DFT results

crystal & space group & system & experiment & method & remark & result \\
\hline
Ti2Ni2GeSi3 & Pm & - & - & PET-OMat-S (machine-learned potential) & - & average volume per atom 14.1 Å³ per atom \\
trigonal Te & P3121 & - & highest zone-centre phonon 142 cm⁻¹ (crystalline tellurium, Raman scattering) & SevenNet-l3i5 (machine-learned potential) & without LO-TO splitting & top zone-centre optical mode 103 cm-1 \\
palladium(II) selenide (PdSe) & F-43m & - & - & DFT-LDA & doubtful: it includes the strain energy of another functional's geometry & heat of formation -0.04 eV/atom \\
Al4PAs3 & Amm2 & - & - & GFN1-xTB (tight binding) & - & average volume per atom 21.5 Å³ per atom \\
GaInO3 & Cm & - & - & DFT (PBE) & - & density ρ 6.092 g/cc; ⟨dNN⟩ 1.963 Å; a-axis lattice constant 12.89 Å; unit-cell parameter b 3.272 Å; c-axis lattice parameter 6.133 Å; interaxial angle β in the conventional cell 101.3 degrees \\
Mn2IrNi & C2/m & - & - & DFT (PBE) & - & density of states N(E) averaged over approximately EF ± 0.4 eV 1.117 states/eV per atom; max. atomic spin moment ms 2.306 μ_B \\
NaCrSe2 & R-3m & +1.5% shear strain between [0001] and [1-100] & - & DFT (PBEsol) & - & lowest zone-center optical phonon frequency (negative if imaginary) 118.6 cm-1 \\
Co2Pt2PdNi & C2/m & at 1.5 GPa & - & DFT (PBE) & - & a-axis lattice constant 8.262 Å; unit-cell parameter b 3.805 Å; c-axis lattice parameter 5.289 Å; density ρ 14.03 g/cc; ⟨dNN⟩ 2.625 Å; shortest Ni nearest-neighbour distance 2.641 Å \\
Fe4Pd & Fmmm & - & - & DFT (PBEsol) & - & average volume per atom 12.0 Å³ per atom \\
NbCrN & P4/nmm & -0.5% biaxial strain in the (001) plane & - & PET-MAD-S 1.6 (machine-learned potential) & without LO-TO splitting & top zone-centre optical mode 626 cm-1 \\
ThCu2H2 & P6/mmm & - & - & DFT (PBEsol) & - & density of states N(E) averaged over approximately EF ± 0.2 eV 0.494 states/eV per atom \\
cubic aluminum phosphide & - & - & band gap 2.5 eV & GW (G0W0 from PBE) & - & computed energy band gap 2.34 eV \\
A-type lanthanum oxide & - & - & band gap 6.0 eV (indirect, approximate) & GW (G0W0 from PBE) & doubtful: the step to a band edge, which was taken from another method's bands, may not hold here & computed energy band gap 5.17 eV \\
CdZnW2O8 & P2 & +1.5% biaxial strain in the (010) plane & - & HSE06@PBE & - & computed Eg (direct) 4.770 eV \\
Pd3AuCu4 & Pmm2 & -1% uniaxial strain along [001] & - & DFT (PBEsol) & doubtful: the k-mesh, or the interpolation on it, may be too coarse & density of states N(E) averaged over approximately EF ± 0.2 eV 0.414 states/eV per atom \\
SnGe9 & R3m & - & - & MACE-MPA-0 (machine-learned potential) & - & elastic modulus C44 31.01 GPa; polycrystalline Poisson's ratio ν (Hill average) 0.281; empirical-model Hv 5.315 GPa; longitudinal sound velocity vl (polycrystalline) 4.695 km s⁻¹; transverse elastic wave velocity in the polycrystal 2.592 km s⁻¹; Debye temperature derived from elastic moduli 296.1 K \\
PtSe2 & - & sheet & - & DFT (PBEsol) & - & electron affinity (EA) 4.36 eV \\
Au4PbSiP2Bi2 & Amm2 & on the lattice of Au4PbSiP2Sb2 & - & DFT (PBEsol) & - & ⟨dNN⟩ 2.392 Å; average Bi-site bond length (6 nearest neighbors) 2.751 Å \\
WMoTe4 & P2_1/m & - & - & DFT (r2SCAN) & - & density of states N(E) averaged over approximately EF ± 0.4 eV 0.270 states/eV per atom \\
CoPdNi2Si8 & Cm & - & - & SCAN & doubtful: it includes the strain energy of another functional's geometry & heat of formation -0.36 eV/atom \\
Al3SbAs2 & P3m1 & - & - & MACE-MPA-0 (machine-learned potential) & - & average volume per atom 25.2 Å³ per atom \\
CdZnCl4 & - & two-dimensional (2D) nanosheet & - & HSE06@PBE & - & computed Eg (direct) 5.396 eV \\
Co2PdSi6 & Immm & - & - & DFT (PBEsol) & - & average volume per atom 13.5 Å³ per atom \\
SnZnSSe & P-6m2 & - & - & DFT-LDA & doubtful: it includes the strain energy of another functional's geometry & heat of formation -0.30 eV/atom \\
klockmannite CuSe & P63/mmc & +1.5% biaxial strain in the (0001) plane & unstrained CuSe (P63/mmc): volume 19.31 Å³/atom (diffraction) & DFT (PBE) & - & average volume per atom 21.1 Å³ per atom \\
AlVAs2Br2 & I-4m2 & +1% biaxial strain in the (001) plane & - & DFT (r2SCAN) & doubtful & density of states N(E) averaged over approximately EF ± 0.2 eV 0.991 states/eV per atom \\
MnFeB2 & P2_1/m & -0.5% biaxial strain in the (001) plane & - & MACE-MPA-0 (machine-learned potential) & - & strain energy 0.616 meV/atom; mean in-plane normal stress in the tension-positive convention -2.540 GPa \\
BiIn2GaO6 & R3 & - & - & DFT (PBE) & - & a-axis lattice constant 5.574 Å; c-axis lattice parameter 14.60 Å; density ρ 7.663 g/cc; ⟨dNN⟩ 2.104 Å \\
Ni3Cu4 & C2/m & +1% uniaxial strain along [010] & - & DFT (PBE) & - & max. atomic spin moment ms 0.175 μ_B \\
Li6FeCl8 & Fm-3m & - & - & DFT-LDA & - & average volume per atom 16.4 Å³ per atom \\
LaIr2 & Fd-3m & - & - & WC & doubtful: it includes the strain energy of another functional's geometry & heat of formation -0.68 eV/atom \\
C2SiN4 & Cc & +2.25% shear strain between [010] and [001] & - & MACE-MPA-0 (machine-learned potential) & - & strain energy 1.134 meV/atom; shearing stress 2.094 GPa \\